Calculated properties

## Ti₅Te₂Se₂ (C2/m, no. 12), under biaxial strain of -3.6% in the (100) plane
PBEsol results
longest distance from Te to its first shell of neighbours: 2.909 Å
strain normal to the (100) plane: 2.961 %

## tetragonal strontium magnesium tungstate
vdW-DF-C09 results
volume: 12 Å³/atom

## ZnSnO2 (Imma), at 4 GPa
HSE06@PBE results
calculated smallest direct gap: 2.140 eV

## CdHgSeTe (Pmm2, no. 25)
r²SCAN results
lowest optical phonon at the zone centre (negative if imaginary): 19.37 cm⁻¹

## SrCu2O3 (Cmmm)
r2SCAN+SOC results
calculated band gap: 0.0 eV

## zirconium titanate (Cmmm, no. 65)
PBE results
longest distance from O to its first shell of neighbours: 2.129 Å

## TiTa2Si6 (C222)
PBEsol results
volume: 14 Å³/atom

## La₂ScInO₆ (lanthanum scandium indium oxide) (P2₁/c, no. 14), under biaxial strain of +2.4% in the (001) plane
r2SCAN+SOC results
hole mass (harmonic mean over directions): 1.302 m_e

## aluminium tantalate (I4̄m2, no. 119)
PBEsol results
volume: 11 Å³/atom
lab value: AlTaO4 (C2/m): volume 11.73 Å³/atom (diffraction)

## HfTi2Se6, sheet
PBEsol results
work function: 5.3 eV

## 1T-PtSe2 (P-3m1), on the lattice of PtS2
rev-vdW-DF2 results
density of states within about 0.2 eV of the Fermi level: 0.296 states/eV per atom
mean Fermi velocity: 4.951 10⁵ m/s

## R8 germanium (R3̄, no. 148), under biaxial strain of +0.8% in the (0001) plane
PBE results
remark: doubtful: the average over energy may be far from the value at the Fermi level itself, and can even change the other way
density of states within about 0.2 eV of the Fermi level: 0.140 states/eV per atom